DFT results

r2SCAN predicts that orthorhombic Ag$_5$Cu$_3$ [Amm2, #38] (+1.6% uniaxial strain along [010]) has a lattice constant a of 2.868 Å, a lattice constant b of 5.865 Å, a lattice constant c of 14.47 Å, a density of 9.961 g/cm³, a mean distance to the nearest neighbour of 2.622 Å and a shortest distance from Ag to its first shell of neighbours of 2.645 Å.

HSE06 predicts that CsCl-type barium monosulfide (at 3 GPa) has a lattice constant a of 3.750 Å, a density of 5.332 g/cm³, a mean distance to the nearest neighbour of 3.248 Å, a shortest distance from S to its first shell of neighbours of 3.248 Å, a longest distance from S to its first shell of neighbours of 3.248 Å and a change in volume of -5.373 %. As measured, BaS (cubic, Fm-3m) at ambient pressure has a density of 4.3 g/cm³ (293 K).

vdW-DF-C09 gives AsO2 [Pmna] (at 4.5 GPa) a volume of 12.8 Å³ per atom. As measured, AsO2 (Pnma) at ambient pressure has a volume of 13.63 Å³/atom (diffraction).

r2SCAN predicts that cubic Laves phase HfW$_2$ has a bulk modulus of 235 GPa.

PBEsol gives monoclinic Ca$_4$Ni$_4$Pb [C2/m, #12] (remark: without LO-TO splitting) a top optical phonon of 267 cm⁻¹.

r2SCAN gives orthorhombic VRh [Pmma, #51] (on the lattice of TaRh) a density of states within about 0.4 eV of the Fermi level of 1.304 states/eV per atom, a shear modulus (Hill average) of 27.69 GPa, a Young's modulus (Hill average) of 76.74 GPa, a Poisson's ratio (Hill average) of 0.386, a longitudinal speed of sound in a polycrystal of 4.266 km/s and a transverse speed of sound in a polycrystal of 1.841 km/s.

PET-MAD-S 1.6 (machine-learned potential) gives orthorhombic Y$_3$InS$_6$ [Cmc2$_1$, #36] (remark: without LO-TO splitting) a top optical phonon of 353 cm⁻¹.

r2SCAN predicts that Cr2Ni2AgAu3 [Fmmm] has a density of 12.73 g/cm³, a mean distance to the nearest neighbour of 2.747 Å, a lattice constant a of 7.639 Å, a lattice constant b of 7.898 Å, a lattice constant c of 7.959 Å and a mean distance from the Ni site to its 12 nearest neighbours of 2.769 Å.

PBEsol gives FePt2Ni4 [C2/m] an energy of formation of -0.05 eV per atom.

r2SCAN predicts that orthorhombic Cd$_3$Be$_2$Se$_4$Te [Imm2, #44] has a transverse speed of sound in a polycrystal of 2.055 km/s and an elastic Debye temperature of 235.6 K.

LDA predicts that tetragonal Mn$_5$Au$_3$ [P4/mmm, #123] (remark: not the ground state) has a density of states within about 0.2 eV of the Fermi level of 1.001 states/eV per atom, a spin polarisation near the Fermi level of 15.48 % and a largest spin moment on one atom of 3.533 μB.

PET-OMat-S (machine-learned potential) predicts that orthorhombic TiTa$_3$B$_4$ [Pmm2, #25] (-2.4% uniaxial strain along [001]) has an energy relative to the unstrained cell of 10.49 meV/atom and a uniaxial stress, positive in tension of -12.93 GPa.

MS1 gives tetragonal Sc$_4$MoIr$_3$ [I4/mmm, #139] (remark: doubtful) an energy of formation of -0.60 eV per atom.

HSE06+D3 gives triclinic C$_{10}$H$_{14}$O$_4$Pt [P$\bar{1}$, #2] (remark: doubtful) a mean electron mass of 2.53 electron masses.

LDA gives orthorhombic TiMo$_3$Se$_6$Te$_2$ [Imm2, #44] a density of states within about 0.4 eV of the Fermi level of 0.473 states/eV per atom.

r2SCAN gives Pt2In [P63/mmc] a density of states within about 0.2 eV of the Fermi level of 0.269 states/eV per atom.

HSE03 gives trigonal RuCo$_2$NiGe$_2$ [P3m1, #156] (on the lattice of RuCo2NiSi2) a calculated band gap of 0.00 eV.

PBEsol gives tetragonal FeRuCu$_2$O$_8$ [I$\bar{4}$, #82] (on the lattice of FeRuAg2O8) a density of states within about 0.4 eV of the Fermi level of 0.431 states/eV per atom, a spin polarisation near the Fermi level of 26.56 % and a largest spin moment on one atom of 0.933 μB.

PBEsol gives orthorhombic CaVCrB$_6$ [Imm2, #44] (+0.8% biaxial strain in the (001) plane) a volume of 9.4 Å³ per atom.

HSE06 predicts that thortveitite (scandium pyrosilicate) (at 5 GPa) has a calculated smallest direct gap of 6.712 eV and a hole mass (harmonic mean over directions) of 2.750 m_e.

HSE06 gives tetragonal V$_2$CrCu [P4/mmm, #123] a lowest optical phonon at the zone centre (negative if imaginary) of 143.2 cm⁻¹.

BEEF-vdW gives rhombohedral Pt$_3$PdTe$_8$ [R$\bar{3}$m, #166] a density of states within about 0.4 eV of the Fermi level of 0.390 states/eV per atom.

MACE-MPA-0 (machine-learned potential) gives W3CrB4 [Imm2] (+1.5% uniaxial strain along [100]) a volume of 10.0 Å³ per atom.

PBEsol gives tetragonal MgPdAu$_6$ [I4/mmm, #139] (-2.4% biaxial strain in the (001) plane) (remark: doubtful: two programs disagree under PBEsol) a refractive index at 589 nm of 1.804 and a refractive index at 193 nm of 1.518.